Calculated properties

ordered Mg0.5Zn0.5S0.75Se0.25 (space group P3m1, No. 156) / PBEsol+D3 / volume: 21.2 Å3/atom
Pd4Si (space group Cmmm, No. 65) / HSE06 / volume: 15.1 Å3/atom
LiAu2Sn (space group Fm-3m, No. 225) / HSE06 / volume: 18.1 Å3/atom
PbPtO4 (space group P2/m, No. 10) / PBEsol / volume: 12.3 Å3/atom
WO3 (space group Pbcm, No. 57) / r2SCAN+SOC / volume: 13.9 Å3/atom; vs experiment: WO3 (P21/c): volume 13.22 Å³/atom (diffraction)
Cu2HgSnS2TeSe (space group Cm) / HISS / volume: 24.2 Å3/atom
TiP-type ZrAs (space group P63/mmc, No. 194), external pressure of 5 GPa / LDA / volume: 18.9 Å3/atom; vs experiment: ZrAs (P63/mmc) at ambient pressure: volume 20.16 Å³/atom (diffraction)
Sr2MnO2Cl2 (space group I4/mmm, No. 139), uniaxially strained by +0.8% along [001] / HSE06 / volume: 18.9 Å3/atom
BaSr2GaO (space group P4/mmm, No. 123) / optB86b-vdW / volume: 28.0 Å3/atom
LaPt3B (space group P4mm, No. 99) / r2SCAN / volume: 16.8 Å3/atom
ordered Ta0.75Nb0.25AsS (space group Pm, No. 6) / HSE06 / volume: 17.7 Å3/atom
TaIrSi (space group F-43m, No. 216) / PBEsol / volume: 17.1 Å3/atom; vs experiment: TaIrSi (Pnma): volume 14.64 Å³/atom (diffraction)
Sr2Co2GaGe (space group P4mm, No. 99) / r2SCAN (remark: doubtful: it relaxed to a cell whose proportions differ from the given one's by over 8%) / volume: 24.1 Å3/atom
Bi2SSeCl2 (space group Cm, No. 8) / rVV10 / volume: 29.3 Å3/atom
tetragonal YC2 (space group I4/mmm), +1% biaxial strain in the (001) plane / HISS / volume: 14.1 Å3/atom; vs experiment: unstrained YC2 (I4/mmm): volume 13.95 Å³/atom (diffraction)
Co3IrPt8 (space group C2/m, No. 12) / PBEsol / volume: 14.0 Å3/atom
SbSO (space group I4/mmm, No. 139), uniaxially strained by +1% along [110] / PET-MAD-S 1.6 (machine-learned potential) / volume: 17.6 Å3/atom
CaAgSeCl (space group R-3m, No. 166), (0001) in-plane biaxial strain of -1.5% / MACE-MPA-0+D3(BJ) (machine-learned potential) / volume: 23.8 Å3/atom
MoCr7 (space group I4/mmm, No. 139) / PET-OMat-S (machine-learned potential) / volume: 12.2 Å3/atom
NiCuSn (space group I4/mmm, No. 139) / LDA / volume: 13.9 Å3/atom
RuGa2Al6 (space group P-62m, No. 189) / optB86b-vdW / volume: 16.1 Å3/atom
alpha-SeO2, (001) in-plane biaxial strain of -3% / rVV10 / volume: 14.3 Å3/atom; vs experiment: unstrained SeO2 (P42/mbc): volume 14.58 Å³/atom (139 K, diffraction)
Cd7SeTe6 (space group R3m) / PET-OMAD-S (machine-learned potential) / volume: 33.3 Å3/atom
Hf3SSe5 (space group P3m1, No. 156) / LDA / volume: 22.9 Å3/atom